DFT results

CrLiO₄Pd in Imma by r²SCAN+U => cell volume per atom 10.5 Å³/atom
C₁₃H₁₈F₃NO₄ in P2₁ by r²SCAN+rVV10 => cell volume per atom 8.5 Å³/atom
LaTh5S6 in C2/m by r2SCAN => cell volume per atom 23.7 Å³/atom
CaPt₅ in P6/mmm by r2SCAN => cell volume per atom 18.1 Å³/atom
LaO₉Ta₃ in C2/m by r2SCAN => cell volume per atom 14.1 Å³/atom [measured: LaO9Ta3 (Pnma): volume 12.11 Å³/atom (diffraction)]
Ca3GaAs3 in Pnma by r2SCAN => cell volume per atom 24.6 Å³/atom
B₃Mo₃Ni in Cmcm by r2SCAN => cell volume per atom 10.2 Å³/atom
K2BiScTe4 in P2/m by r²SCAN+rVV10 => cell volume per atom 34.3 Å³/atom
Bi5Cu2O12 in C2/m by r2SCAN => cell volume per atom 13.4 Å³/atom
CrP₂Ru₃ in Pmc2₁ by r2SCAN => cell volume per atom 13.2 Å³/atom
Ca2YAg2 in P4/mbm by r2SCAN => cell volume per atom 27.8 Å³/atom
Tl2U3OsO12 in Cm by r2SCAN => cell volume per atom 18.3 Å³/atom
La2Ir5Cu5 in Pmmm by r2SCAN => cell volume per atom 16.4 Å³/atom
Fe₇O₄₈P₁₂W in P1 by r²SCAN+U => cell volume per atom 12.8 Å³/atom
PdSb₄Si₂Ti₈ in I-42m by r2SCAN => cell volume per atom 17.7 Å³/atom
Cu₄PtSc in F-43m by r2SCAN => cell volume per atom 13.3 Å³/atom
Ge₂HfMn in Pbam by r2SCAN => cell volume per atom 16.0 Å³/atom
FeNbSn in F-43m by r2SCAN => cell volume per atom 18.3 Å³/atom
CrFe₃ in Cmmm by r2SCAN => cell volume per atom 11.5 Å³/atom
Ru₄SnTi₃ in Pmmm by r2SCAN => cell volume per atom 14.9 Å³/atom
Ag₂Rh₂S₆Ti in C2/m by r2SCAN => cell volume per atom 18.7 Å³/atom
MnNb2O6 in Pbcn by r²SCAN+U => cell volume per atom 11.8 Å³/atom [measured: volume 11.73 Å³/atom (diffraction)]
IrMoTiV in F-43m by r2SCAN => cell volume per atom 14.4 Å³/atom
Cu₂HfLi₂S₄ in C2/m by r2SCAN => cell volume per atom 16.9 Å³/atom